Simulation summary

AlGeTe in R-3m, No. 166
functional: PET-OMat-S+D3(BJ) (machine-learned potential)
bulk modulus B: 31 GPa

YNi2B2C in I4/mmm, No. 139, -1.2% (100) biaxial strain
functional: r²SCAN+rVV10
calculated E_g: 0.00 eV
expt.: unstrained YNi2B2C (I4/mmm): band gap 0 eV (a metal, no gap)

HfTa2WO10 in P4mm, +3.6% shear strain between [110] and [001]
functional: HSE06
remark: without LO-TO splitting
top zone-centre optical mode: 1049 cm-1

Li2GeN2 in I4/mmm, No. 139
functional: r2SCAN
formation enthalpy: -0.13 eV/atom